With r2SCAN with spin-orbit coupling, we obtain for SbTeI (#12) a r²SCAN spin-splitting energy ΔE at the VBM of 0.000 meV, a Rashba spin-orbit coupling strength at the top of the valence band in r2SCAN of 0.00 eV Å, a CBM spin splitting (r2SCAN) of 0.000 meV, a r2SCAN Rashba coefficient αR at the CBM of 0.00 eV Å and a valley splitting at the valence band maximum (r2SCAN) of 0.000 meV.
Measurements on HBO2 (P21/c) find a volume of 8.87 Å³/atom (diffraction). Calculations on HBO2 (#76) with DFT-r2SCAN yield an average volume per atom of 6.9 A^3/atom.